Task: estimate the DFT-PBEsol result for CNbW (P3m1) ([11-20] axis strained uniaxially by -0.5%).
Answer: density of states within about 0.2 eV of the Fermi level 0.358 states/eV per atom, mean Fermi velocity 6.355 10⁵ m/s, energy relative to the unstrained cell 0.481 meV/atom and uniaxial stress, positive in tension -2.152 GPa

Q: What does DFT (LDA) give for ordered Cu$_3$P$_{0.5}$As$_{0.5}$ (P4/mmm)?
A: The density of states within about 0.2 eV of the Fermi level is 0.294 states/eV per atom.

Q: What does PW91 give for Ba2LaIrO6 (R-3) (+2.4% biaxial strain in the (0001) plane)?
A: The density of states within about 0.2 eV of the Fermi level is 0.378 states/eV per atom, the spin polarisation near the Fermi level is -89.87 % and the largest spin moment on one atom is 1.007 μB.

Q: What does WC give for Al$_5$Mg$_2$ (I4/mmm)?
A: The density of states within about 0.2 eV of the Fermi level is 0.392 states/eV per atom.

Task: estimate the LAK result for ordered W$_{0.5}$Mo$_{0.5}$N (Pmm2) ([100] axis strained uniaxially by -0.75%).
Answer: density of states within about 0.2 eV of the Fermi level 0.509 states/eV per atom and mean Fermi velocity 5.565 10⁵ m/s

Task: estimate the DFT-PBE result for ordered Zr$_{0.5}$Ti$_{0.5}$Pb (Pmma) ([100] axis strained uniaxially by +3%).
Answer: density of states within about 0.2 eV of the Fermi level 0.542 states/eV per atom

Task: estimate the DFT (LDA) result for Fe3TeO6 (R3).
Answer: density of states within about 0.2 eV of the Fermi level 0.681 states/eV per atom, spin polarisation near the Fermi level -55.44 % and largest spin moment on one atom 3.492 μB

Q: What does rSCAN give for TiMoSe2 (P-3m1)?
A: The density of states within about 0.2 eV of the Fermi level is 0.740 states/eV per atom and the mean Fermi velocity is 3.670 10⁵ m/s.

Task: estimate the DFT-PBEsol result for B$_4$CrMo$_2$Ti (Amm2) ((100) in-plane biaxial strain of +2%, no out-of-plane cell relaxation).
Answer: density of states within about 0.2 eV of the Fermi level 0.547 states/eV per atom, spin polarisation near the Fermi level 18.12 % and largest spin moment on one atom 0.807 μB

Task: estimate the optB86b-vdW result for Ir$_6$NbW (P-6m2).
Answer: density of states within about 0.2 eV of the Fermi level 0.453 states/eV per atom

Q: What does DFT-PBE give for Mo$_2$S$_2$Sb (P2$_1$/m) (ε = -3% along [001], all other strain components zero)?
A: The density of states within about 0.2 eV of the Fermi level is 0.331 states/eV per atom, the energy relative to the unstrained cell is 6.342 meV/atom and the uniaxial stress, positive in tension is -3.434 GPa.

Task: estimate the DFT-PBE result for HfO$_6$Pb$_2$Ru (I4/m) ((110) in-plane biaxial strain of +2.4%, no out-of-plane cell relaxation).
Answer: density of states within about 0.2 eV of the Fermi level 0.297 states/eV per atom, spin polarisation near the Fermi level -98.20 % and largest spin moment on one atom 1.425 μB

Task: estimate the DFT-PBE result for ReRu$_2$Si (Fm-3m) (lattice fixed to that of CrRu$_2$Si).
Answer: density of states within about 0.2 eV of the Fermi level 1.296 states/eV per atom, mean Fermi velocity 2.547 10⁵ m/s, spin polarisation near the Fermi level 23.52 % and largest spin moment on one atom 0.400 μB

Task: estimate the MS2 result for AuMg$_5$ (R32).
Answer: density of states within about 0.2 eV of the Fermi level 0.300 states/eV per atom

Task: estimate the DFT-PBE result for ordered Sn$_{0.4}$Ge$_{0.6}$ (R-3m) (biaxial ε$_∥$ = +0.8%, (0001) plane).
Answer: density of states within about 0.2 eV of the Fermi level 0.075 states/eV per atom, energy relative to the unstrained cell 1.098 meV/atom and mean in-plane stress, positive in tension 0.859 GPa

Task: estimate the DFT-PBEsol result for Co$_5$Fe$_2$Ni (P4/mmm) ([001] axis strained uniaxially by +2%).
Answer: density of states within about 0.2 eV of the Fermi level 1.129 states/eV per atom, spin polarisation near the Fermi level -64.55 %, largest spin moment on one atom 2.377 μB, energy relative to the unstrained cell 2.472 meV/atom and uniaxial stress, positive in tension 3.925 GPa

Task: estimate the DFT-PBE result for Au$_4$S$_4$Ti (I-42m) (remark: doubtful).
Answer: density of states within about 0.2 eV of the Fermi level 0.039 states/eV per atom

Task: estimate the DFT-PBEsol result for B2 Mo$_{0.5}$W$_{0.5}$ (Pm-3m).
Answer: density of states within about 0.2 eV of the Fermi level 0.547 states/eV per atom

Task: estimate the r2SCAN+SOC result for Cl$_4$CuI$_2$Sr$_2$ (I4/mmm) (under 4.5 GPa pressure).
Answer: density of states within about 0.2 eV of the Fermi level 0.220 states/eV per atom

Task: estimate the DFT-PBE result for Hf$_2$N$_4$TiW (P2/m).
Answer: density of states within about 0.2 eV of the Fermi level 0.339 states/eV per atom

Q: What does MS2 give for HfMg (P-6m2)?
A: The density of states within about 0.2 eV of the Fermi level is 0.641 states/eV per atom and the mean Fermi velocity is 3.774 10⁵ m/s.

Q: What does DFT-PBEsol give for beta1-NiZn?
A: The density of states within about 0.2 eV of the Fermi level is 0.313 states/eV per atom and the mean Fermi velocity is 7.025 10⁵ m/s.

Task: estimate the PW91 result for ordered NiGe$_{0.25}$Si$_{0.75}$ (Pm).
Answer: density of states within about 0.2 eV of the Fermi level 0.310 states/eV per atom

Q: What does DFT-PBE give for an isolated sheet of BrNiS?
A: The density of states within about 0.2 eV of the Fermi level is 0.607 states/eV per atom.

Task: estimate the SCAN result for Ir$_2$LuSi$_2$ (I4/mmm) (lattice fixed to that of LaIr$_2$Si$_2$).
Answer: density of states within about 0.2 eV of the Fermi level 0.266 states/eV per atom

Task: estimate the DFT (LDA) result for Al$_2$CuPt (P2/m) ((001) in-plane biaxial strain of +3%, no out-of-plane cell relaxation).
Answer: density of states within about 0.2 eV of the Fermi level 0.347 states/eV per atom, mean Fermi velocity 7.127 10⁵ m/s, energy relative to the unstrained cell 28.10 meV/atom and mean in-plane stress, positive in tension 10.12 GPa

Task: estimate the DFT-PBEsol result for TiPtSi4 (Amm2).
Answer: density of states within about 0.2 eV of the Fermi level 0.513 states/eV per atom

Task: estimate the DFT-PBE result for NiSb2 (Pnnm) (-1.2% biaxial strain in the (001) plane).
Answer: density of states within about 0.2 eV of the Fermi level 0.420 states/eV per atom, energy relative to the unstrained cell 3.374 meV/atom and mean in-plane stress, positive in tension -2.135 GPa

Task: estimate the DFT (LDA) result for HfN$_3$NbZr (Imm2).
Answer: density of states within about 0.2 eV of the Fermi level 0.321 states/eV per atom

Task: estimate the DFT-PBE result for Al$_4$Ir$_3$ (C2/m).
Answer: density of states within about 0.2 eV of the Fermi level 0.436 states/eV per atom

In the lab, NNb (Fm-3m) shows a shear modulus of 165 GPa (Voigt average of elastic constants measured by neutron scattering), a Young's modulus of 360 GPa (cubic, 298 K) and a Poisson's ratio of 0.26 (sound velocity).
Task: estimate the DFT-PBE result for NNb (Fm-3m).
Answer: density of states within about 0.2 eV of the Fermi level 0.464 states/eV per atom, mean Fermi velocity 8.360 10⁵ m/s, shear modulus (Hill average) 131.5 GPa, Young's modulus (Hill average) 345.4 GPa, energy relative to the WC type structure 173.9 meV/atom and Poisson's ratio (Hill average) 0.314

Task: estimate the DFT-r2SCAN result for CdCeCuO$_4$ (I4mm) ([110] axis strained uniaxially by +0.5%).
Answer: density of states within about 0.2 eV of the Fermi level 0.121 states/eV per atom, energy relative to the unstrained cell 0.222 meV/atom and uniaxial stress, positive in tension 1.402 GPa